DFT results

| Formula | Symmetry | Case | Theory | Volume [Å³ per atom] | measured |
|---|---|---|---|---|---|
| Cu3Ag3In2 | R-3m | SL with (m, n) = (2, 2) | r2SCAN | 16.3 | - |
| BaCaAg4Ge4 | P4/nmm | SL with (m, n) = (2, 2) | r2SCAN | 21.7 | - |
| Ag4Pb2Se3S3 | Cm | SL with (m, n) = (1, 1) | r2SCAN | 27.1 | - |
| Rb2InGaAs2H2 | P3m1 | SL with (m, n) = (2, 2) | PBEsol | 24.3 | - |
| Hf2CSe | R3m | - | MACE-MPA-0 (machine-learned potential) | 15.9 | - |
| NiPtO4 | P-3m1 | 4 + 4 superlattice | rVV10 | 11.1 | - |
| ZrTaC2 | R-3m | SL with (m, n) = (1, 1) | r²SCAN+rVV10 | 11.9 | - |
| anatase TiO2 | I41/amd | - | rigid-ion Morse (force field) | 11.4 | volume 11.36 Å³/atom (diffraction) |
| CsKCAs2 | C2/m | SL with (m, n) = (2, 2) | r2SCAN | 36.7 | - |
| Zr3Pb | P63/mmc | - | PBEsol | 22.0 | - |
| Hg4SrBiAs | R-3m | SL with (m, n) = (2, 2) | PBEsol | 26.7 | - |
| TaSe2 | R-3m | - | LDA | 20.9 | TaSe2 (P63/mmc): volume 21.58 Å³/atom (diffraction) |